We ran PBEsol on Sc₂Ga₅O₁₀ (#166) and found that its formation energy per atom is -2.3 eV per atom. When CaLu₃CO₃ (#214) is calculated with r2SCAN, the formation energy per atom is -2.6 eV per atom. When Na₂PdSn (#216) is calculated with r2SCAN, the formation energy per atom is -0.3 eV per atom. When Ni₂Be₅ (#191) is calculated with r2SCAN, the formation energy per atom is -0.2 eV per atom. When BaHfS₃ (#148) is calculated with r2SCAN, the formation energy per atom is -2.1 eV per atom. We ran r2SCAN on PbTh₂O₂ (#164) and found that its formation energy per atom is -2.5 eV per atom. When Ca₂Cu₃Zn₈Al₆ (#2) is calculated with r2SCAN, the formation energy per atom is -0.3 eV per atom. We ran r2SCAN+rVV10 on CdSnAsP (I212121) and found that its formation energy per atom is -0.2 eV per atom. We ran HSEsol on MgSeO4 (Imma) and found that its formation energy per atom is -1.5 eV per atom. Experiment gives MgSeO4 (phase not stated) a formation enthalpy of -968.51 kJ/mol (298 K). When NdDyNi₃P₃O (#129) is calculated with revTPSS, the formation energy per atom is -1.4 eV per atom. We ran r2SCAN on Li (#229) and found that its formation energy per atom is 0.0 eV per atom. We ran r2SCAN+rVV10 on LiAgCl₂ (#166) and found that its formation energy per atom is -1.4 eV per atom. We ran r2SCAN on Ba₁₀Ru₆O₃₁ (#157) and found that its formation energy per atom is -1.9 eV per atom. When AlSb (F-43m) is calculated with HSE06, the formation energy per atom is -0.3 eV per atom. In the lab, it shows a formation enthalpy of -50.4 kJ/mol (298 K, tabulated standard enthalpy). We ran r2SCAN+U on Ca4CrV3O12 (P-1) and found that its formation energy per atom is -2.9 eV per atom. We ran r2SCAN on Al₃CrO₆ (#146) and found that its formation energy per atom is -3.1 eV per atom.